Simulation summary

When Co1 Ga3 O8 Zn2 (space group R-3m, rhombohedral) (temperature: 300) is calculated with Boltzmann equation in r2SCAN, the Tr(κL)/3 (r2SCAN, T = 300 K) is 27.1 W m-1 K-1, the smallest principal value of the lattice thermal conductivity tensor at 300 K from the Boltzmann transport equation with r²SCAN is 26.63 W m-1 K-1, the max-to-min anisotropy ratio of the phonon thermal conductivity at 300 K from r²SCAN BTE calculations is 1.05, the average relative linewidth ⟨Γ/ω⟩ at 300 K from the r2SCAN phonon Boltzmann equation is 1.08 % and the proportion of κL due to wave-like phonon tunnelling at 300 K (Boltzmann equation, r2SCAN) is 1.55 %. When xenotime YPO4 (space group I41/amd, tetragonal) (temperature: 300) is calculated with Boltzmann equation in r2SCAN, the Tr(κL)/3 (r2SCAN, T = 300 K) is 17.2 W m-1 K-1, the smallest principal value of the lattice thermal conductivity tensor at 300 K from the Boltzmann transport equation with r²SCAN is 14.57 W m-1 K-1, the max-to-min anisotropy ratio of the phonon thermal conductivity at 300 K from r²SCAN BTE calculations is 1.54, the average relative linewidth ⟨Γ/ω⟩ at 300 K from the r2SCAN phonon Boltzmann equation is 0.91 % and the proportion of κL due to wave-like phonon tunnelling at 300 K (Boltzmann equation, r2SCAN) is 2.07 %. In the lab, it shows a thermal conductivity of 12.02 W/(m K) (polycrystal, 98% dense, 293 K, from thermal diffusivity and specific heat). When C1 Hf2 N4 (space group P-3m1, trigonal) (temperature: 300) is calculated with Boltzmann equation in r2SCAN, the Tr(κL)/3 (r2SCAN, T = 300 K) is 3.3 W m-1 K-1, the smallest principal value of the lattice thermal conductivity tensor at 300 K from the Boltzmann transport equation with r²SCAN is 3.01 W m-1 K-1, the max-to-min anisotropy ratio of the phonon thermal conductivity at 300 K from r²SCAN BTE calculations is 1.15, the average relative linewidth ⟨Γ/ω⟩ at 300 K from the r2SCAN phonon Boltzmann equation is 3.62 % and the proportion of κL due to wave-like phonon tunnelling at 300 K (Boltzmann equation, r2SCAN) is 6.26 %. We ran Boltzmann equation in r2SCAN on O4 Pt1 Sn1 (space group P21212, orthorhombic) (temperature: 300) and found that its Tr(κL)/3 (r2SCAN, T = 300 K) is 18.5 W m-1 K-1, its smallest principal value of the lattice thermal conductivity tensor at 300 K from the Boltzmann transport equation with r²SCAN is 16.42 W m-1 K-1, its max-to-min anisotropy ratio of the phonon thermal conductivity at 300 K from r²SCAN BTE calculations is 1.28, its average relative linewidth ⟨Γ/ω⟩ at 300 K from the r2SCAN phonon Boltzmann equation is 0.81 % and its proportion of κL due to wave-like phonon tunnelling at 300 K (Boltzmann equation, r2SCAN) is 1.71 %. We ran Boltzmann equation in r2SCAN on Ge1 N2 Zn1 (space group P-4m2, tetragonal) (temperature: 300) and found that its Tr(κL)/3 (r2SCAN, T = 300 K) is 73.3 W m-1 K-1, its smallest principal value of the lattice thermal conductivity tensor at 300 K from the Boltzmann transport equation with r²SCAN is 63.50 W m-1 K-1, its max-to-min anisotropy ratio of the phonon thermal conductivity at 300 K from r²SCAN BTE calculations is 1.23, its average relative linewidth ⟨Γ/ω⟩ at 300 K from the r2SCAN phonon Boltzmann equation is 0.42 % and its proportion of κL due to wave-like phonon tunnelling at 300 K (Boltzmann equation, r2SCAN) is 0.34 %. When NaSrLaZn3O6 (space group P212121) (temperature: 300) is calculated with Boltzmann equation in r2SCAN, the Tr(κL)/3 (r2SCAN, T = 300 K) is 2.43 W m-1 K-1, the smallest principal value of the lattice thermal conductivity tensor at 300 K from the Boltzmann transport equation with r²SCAN is 1.96 W m-1 K-1, the max-to-min anisotropy ratio of the phonon thermal conductivity at 300 K from r²SCAN BTE calculations is 1.40, the mean fractional phonon linewidth ⟨Γ/ω⟩ at T = 300 K from r²SCAN is 3.7 % and the proportion of κL due to wave-like phonon tunnelling at 300 K (Boltzmann equation, r2SCAN) is 25.45 %. We ran Boltzmann equation in r2SCAN on GaAlP2 (space group R3m) (temperature: 300) and found that its Tr(κL)/3 (r2SCAN, T = 300 K) is 55.3 W m-1 K-1, its smallest principal value of the lattice thermal conductivity tensor at 300 K from the Boltzmann transport equation with r²SCAN is 45.87 W m-1 K-1, its max-to-min anisotropy ratio of the phonon thermal conductivity at 300 K from r²SCAN BTE calculations is 1.31, its average relative linewidth ⟨Γ/ω⟩ at 300 K from the r2SCAN phonon Boltzmann equation is 0.50 % and its proportion of κL due to wave-like phonon tunnelling at 300 K (Boltzmann equation, r2SCAN) is 0.00 %. When Cd1 S1 Te1 Zn1 (space group Pmm2, orthorhombic) (temperature: 300) is calculated with Boltzmann equation in r2SCAN, the Tr(κL)/3 (r2SCAN, T = 300 K) is 6.8 W m-1 K-1, the smallest principal value of the lattice thermal conductivity tensor at 300 K from the Boltzmann transport equation with r²SCAN is 5.61 W m-1 K-1, the max-to-min anisotropy ratio of the phonon thermal conductivity at 300 K from r²SCAN BTE calculations is 1.35, the average relative linewidth ⟨Γ/ω⟩ at 300 K from the r2SCAN phonon Boltzmann equation is 1.77 % and the proportion of κL due to wave-like phonon tunnelling at 300 K (Boltzmann equation, r2SCAN) is 0.74 %.